Simulation summary

compound  space group  case  method  V/N [A^3/atom]  lab value
Al$_{3}$Sr$_{2}$Ge  #25  -  AM05  26  -
Mg$_{2}$BaP$_{2}$  #164  -  PET-OMat-S (machine-learned potential)  25  -
Cu2GaAlS3Se  P1  -  HSE  20  -
In$_{3}$Ru  #136  -  HSE  22  -
HfNi2Si2  I4/mmm  -  BLYP  14  -
LiGaSe$_{2}$ (lithium gallium selenide)  #122  -  WC  23  LiGaSe2 (Pna21): volume = 22.98 Å³/atom (diffraction)
Al$_{3}$ScN$_{4}$  #38  pressure: 5 GPa  GGA-PBEsol  11  -
Al$_{2}$RbCsS$_{4}$  #5  uniaxial strain ∥ [010]: -3%  GGA-PBEsol  29  -
MgPb2SSe2  P-3m1  -  PET-OMAD-S (machine-learned potential)  25  -
In$_{2}$Lu$_{2}$Se$_{5}$S  #8  -  optB88-vdW  28  -
GaInTe$_{2}$  #31  -  GGA-PBEsol  28  -
GaB$_{3}$N$_{3}$As  #156  -  HSE  9  -
CuCNSe  #160  -  vdW-DF-cx  20  -
Cd$_{5}$S$_{3}$Te$_{2}$  #119  uniaxial strain ∥ [001]: -2.25%  GGA-PBEsol  28  -
NiZrGe$_{2}$  #129  -  LDA  16  -
GeF$_{4}$ (germanium tetrafluoride)  #217  pressure: 1 GPa  LDA  13  GeF4 (I-43m) at ambient pressure: volume = 16.50 Å³/atom (diffraction)
ZrAlSb2  Amm2  -  PET-OMat-S (machine-learned potential)  23  -
PdKCsBr$_{4}$  #119  -  r²SCAN  39  -
ZrCa$_{6}$Se$_{8}$  #225  -0.75% (001) biaxial strain  r²SCAN  27  -
CaBa$_{4}$S$_{5}$  #139  -  r²SCAN  31  -
InSb$_{2}$O$_{4}$Br  #123  -  LDA  15  -
Cu$_{2}$AgIr  #123  pressure: 10 GPa  LDA  12  -
InZr2N3  C2/m  -  GGA-PBEsol  12  -
ZnKSb  #216  -  LDA  26  ZnKSb (P63/mmc): volume = 31.24 Å³/atom (diffraction)
CaSr$_{3}$Cl$_{8}$  #221  -  TPSS  28  -
Bi$_{3}$Mg$_{4}$K  #166  -  PET-MAD-S 1.6 (machine-learned potential)  32  -
Al$_{2}$GaInP$_{2}$Sb$_{2}$  #3  -  HSE  26  -
SiSeS  #10  -  r2SCAN+D3(BJ)  20  -
Zn$_{5}$Be$_{2}$S$_{4}$Se$_{3}$  #160  -  GGA-PBEsol  19  -
CuAg  #194  -  PET-OMat-S (machine-learned potential)  17  -
L12 trinickel silicide  -  -  PET-OMAD-S (machine-learned potential)  10  -
PtCl2Br2  P2/m  -  LDA  22  -